DFT results

crystal; symmetry; case; functional; remark; result; experimental value
cubic Au₃Sb₄Sm₃; I4̄3d, no. 220; (411) surface plane; r²SCAN+rVV10; may be polar; specific surface energy 1.21 J/m2; -
triclinic S₃SnTl; P1̄, no. 2; -; r²SCAN+rVV10; -; "shear modulus μ 10 GPa; Young's modulus (Y) 28 GPa"; -
monoclinic AsIn₃Se₃; Cm, no. 8; -; HSEsol; -; E_f -0.54 eV atom⁻¹; -
tetragonal In₄MgRh; I4/mcm, no. 140; -; DFT-r2SCAN; -; magnetization M 0.00 Bohr magnetons per atom; -
cubic Nb₆PdPt; Pm3̄, no. 200; (321) surface plane; DFT-r2SCAN; -; specific surface energy 2.53 J/m2; -
tetragonal Ba₃O₅Ti; I4/mcm, no. 140; -; r²SCAN+rVV10; -; bulk elastic modulus 80 GPa; -
Pb4SnS5; I4/mmm; -; r²SCAN+rVV10; -; "ρ 7.12 g/cm3; formation energy ΔE_cp relative to the most competing phases 22 meV/atom; atomisation energy per atom 3.75 eV atom⁻¹"; -
cubic GaNiV₆; Pm3̄, no. 200; -; DFT-r2SCAN; -; bulk elastic modulus 194 GPa; -
HfRe2; P63/mmc; -; DFT-r2SCAN; -; volume 17.1 Å³ per atom; -
V2O3; Ibca; (111) surface, on: cation; r²SCAN+U; with the H2O split; "adsorption energy of H₂O at a cation site -1.35 eV; ΔΔE_ads(H₂O − NH₃) at a metal/metalloid ion site -0.23 eV"; -
monoclinic La₂O₄; C2/m, no. 12; (111̄) surface plane; DFT-r2SCAN; -; specific surface energy 0.72 J/m2; -
hexagonal Al₃Th; P6₃/mmc, no. 194; (101̄0) surface plane; DFT-r2SCAN; -; workfunction 3.08 eV; -
Lu4InN3; P63/mmc; (10-12) surface; DFT-r2SCAN; -; specific surface energy 1.59 J/m2; -
Ca3Ti2O7; Cmc21; -; PBE0; -; magnetization M 0.00 Bohr magnetons per atom; -
tetragonal Al₃Ir₄Li; I4/mmm, no. 139; -; DFT-r2SCAN; -; E_f -0.90 eV atom⁻¹; -
cubic GaO₆Sc₃; Ia3̄, no. 206; (111) surface plane; G0W0 from r²SCAN, with the vacuum from r²SCAN; -; "E_vac − E_VBM (G0W0, lowest-energy surface) 7.94 eV; electron affinity χ of the lowest-energy surface from G_0W_0 2.97 eV"; -
monoclinic Ge₃RuY₃; C2/m, no. 12; -; DFT-r2SCAN; -; "ρ 6.54 g/cm3; formation energy ΔE_cp relative to the most competing phases -3 meV/atom; atomisation energy per atom 5.24 eV atom⁻¹; D(E_F) 0.42 per eV per atom"; -
rhombohedral SbSiTe₃; R3̄, no. 148; temperature: 300, carriers: holes, doping: 19; DFT-r2SCAN; -; electronic dielectric constant supplied to AMSET 15.1; -
yellow-phase CsI₃Sn; -; (101) surface plane; r²SCAN+rVV10; -; ionisation energy 5.37 eV; CsI3Sn (Pnma): ionisation energy = 5.63 eV (powder, He I UPS after Ar sputtering)
BeCN2; I-4m2; -; DFT-r2SCAN; -; E_f -0.54 eV atom⁻¹; -
orthorhombic CuNd₂Sn₆; Cmmm, no. 65; (100) surface plane; DFT-r2SCAN; -; specific surface energy 0.84 J/m2; -
tetragonal HoKTe₄; P4/nbm, no. 125; -; r²SCAN+rVV10; -; E_f -1.09 eV atom⁻¹; -
Na14AuCd; P4/mmm; -; r²SCAN+rVV10; -; volume 31.5 Å³ per atom; -
monoclinic As₃CaFe₅; P2₁/m, no. 11; -; DFT-r2SCAN; -; "ρ 6.64 g/cm3; formation energy ΔE_cp relative to the most competing phases 41 meV/atom; atomisation energy per atom 4.09 eV atom⁻¹; D(E_F) 0.40 per eV per atom"; -